Simulation summary

Calculations on LaRe2B2 (Fddd, #70) with DFT (r2SCAN) yield a mean atomic volume of 16 Å³ per atom. With DFT (r2SCAN), we obtain for Mn5Ge3N (P63/mcm, #193) a mean atomic volume of 13 Å³ per atom. With DFT-PBE, we obtain for chalcopyrite MgSiP2 (I-42d, #122) a mean atomic volume of 21 Å³ per atom. In the lab, it shows a volume of 20.65 Å³/atom (diffraction). With r2SCAN+rVV10, we obtain for Li3Y3Sb4 (I-43d) a mean atomic volume of 23 Å³ per atom.